VNi2Ga (Fm-3m) by PET-OMat-S (machine-learned potential) (remark: without LO-TO splitting) → highest phonon wavenumber at q = 0 (without LO–TO splitting) 218 1/cm
tetragonal CoHf$_4$P (No. 97) by DFT (r2SCAN) → ρ$_{0λ}$ along c 16.72 10⁻¹⁶ Ω m²
Mo3N2 (R-3c) by optB86b-vdW → mean atomic volume 11.3 Å3/atom
monoclinic CdNaSe$_2$Tl (No. 12) by hybrid DFT (HSE06) → theoretical VBM–CBM gap 1.63 eV
Sc2S3 (Pbcn) by DFT-PBEsol (remark: without LO-TO splitting) → highest phonon wavenumber at q = 0 (without LO–TO splitting) 340 1/cm
trigonal ordered Zr$_{0.5}$Ti$_{0.5}$SeTe (No. 156) by vdW-DF2 → density of states within about 0.2 eV of the Fermi energy 0.423 states/eV per atom
cubic AsB, ε = +3% along [001], all other strain components zero by DFT (r2SCAN) → energy relative to the unstrained structure 10.85 meV per atom, uniaxial stress (tension positive) 8.364 GPa
cubic NbNiSn (No. 216), under 1.5 GPa by MACE-MPA-0 (machine-learned potential) (remark: without LO-TO splitting) → highest phonon wavenumber at q = 0 (without LO–TO splitting) 234 1/cm
Si2O3 (P21/c) by hybrid DFT (HSE06) → theoretical VBM–CBM gap 1.75 eV
MgNb2O5 (Cmcm), on the lattice of MgTi2O5 by DFT (r2SCAN) → mean nearest-neighbour distance 1.871 Å, mean first-shell distance ⟨R⟩ for the Nb site 1.751 Å
orthorhombic Ir$_2$O$_8$TaV (No. 71), (001) plane strained biaxially by -0.5% by DFT (r2SCAN) → density of states within about 0.4 eV of the Fermi energy 0.307 states/eV per atom, spin polarization ratio near the Fermi energy 24.52 %, highest spin moment of any atom 1.050 μB, energy relative to the unstrained structure 1.197 meV per atom, average in-plane stress (σ$_{xx}$ + σ$_{yy}$)/2 (tensile > 0) -3.588 GPa
orthorhombic Si$_4$TaTiV$_2$ (No. 25) by PET-OMat-S (machine-learned potential) → formation energy from the elements -0.35 eV atom⁻¹
BaPtTlSn2 (Imm2) by MACE-MPA-0 (machine-learned potential) → mean atomic volume 28.6 Å3/atom
triclinic Bi$_2$In$_2$O$_3$S$_3$ (No. 1) by evGW0@r2SCAN → theoretical VBM–CBM gap 2.22 eV
hexagonal CNiV (No. 189), cell parameters taken from TiNiC by DFT (LDA) → net magnetic moment μ 0.00 μB/atom
ZrRuZn2 (P4/mmm), on the lattice of ZrRuAu2 by OFR2 (remark: doubtful) → average v$_F$ 4.155 10⁵ m/s
VWRhNi (Pmmm) by DFT (r2SCAN) → bulk modulus B$_0$ 270 GPa
rock-salt CTa by M06-SX → theoretical VBM–CBM gap 0.00 eV
β-white P by HSE06+D3(BJ) → mean atomic volume 23.3 Å3/atom; vs measured: volume 26.47 Å³/atom (158 K, diffraction)
In2Te5 (I4/m) by DFT (r2SCAN) → harmonic mean of the directional hole effective masses 0.520 m_e, Hill-averaged shear modulus G$_H$ 14.11 GPa, VRH Young's modulus 33.08 GPa, elastic stiffness constant C$_{11}$ 35.94 GPa, elastic stiffness constant C$_{12}$ -0.31 GPa
Pd3MgO6 (Cmmm) by DFT (r2SCAN) → CBM effective mass 1.36 m_e
CaRh2ZnSi (I4mm), at 5 GPa by DFT-PBEsol → theoretical VBM–CBM gap 0.00 eV
orthorhombic Al$_2$BaO$_4$ (No. 40), (001) plane strained biaxially by +2% by DFT (r2SCAN) → energy relative to the unstrained structure 7.075 meV per atom, average in-plane stress (σ$_{xx}$ + σ$_{yy}$)/2 (tensile > 0) 3.724 GPa
GaAl4PAs4 (Imm2), at 6 GPa by PET-OMAD-S (machine-learned potential) (remark: without LO-TO splitting) → highest phonon wavenumber at q = 0 (without LO–TO splitting) 462 1/cm
tetragonal Cr$_5$Mo$_3$ (No. 123) by DFT-PBEsol → Hill-averaged shear modulus G$_H$ 112.2 GPa, VRH Young's modulus 296.5 GPa, elastic stiffness constant C$_{11}$ 481.2 GPa, elastic stiffness constant C$_{12}$ 162.2 GPa, elastic stiffness constant C$_{13}$ 177.3 GPa, elastic stiffness constant C$_{33}$ 484.1 GPa
orthorhombic GaNV$_3$ (No. 63) by PET-OMat-S (machine-learned potential) → mean atomic volume 12.0 Å3/atom
rhombohedral GaLaPdZn (No. 160) by PET-OMAD-S (machine-learned potential) → formation energy from the elements -0.61 eV atom⁻¹
Cs2O (Fm-3m), on the lattice of Rb2O by hybrid DFT (HSE06) → theoretical VBM–CBM gap 3.02 eV; vs measured: Cs2O (R-3m): band gap 2.0 eV (n-type)
monoclinic GaInSTe$_2$ (No. 9) by TASK → CBM effective mass 0.40 m_e
tetragonal Al$_2$N$_3$Sc (No. 119), +1% [001] uniaxial strain by DD-RSH-CAM → theoretical min. direct gap 4.276 eV
In2CdF4 (I4/mmm), +3.6% biaxial strain in the (001) plane, other dimensions held by rVV10 → energy relative to the unstrained structure 14.64 meV per atom, average in-plane stress (σ$_{xx}$ + σ$_{yy}$)/2 (tensile > 0) 3.438 GPa
tetragonal NbPt (No. 123) by MACE-MPA-0 (machine-learned potential) → mean atomic volume 16.5 Å3/atom